(NH4)2TiF5 (Pnma): theory against experiment

Volume
- calculated, r2SCAN+U+rVV10: 8.2 Å³/atom
- measured: 8.31 Å³/atom (293 K, diffraction)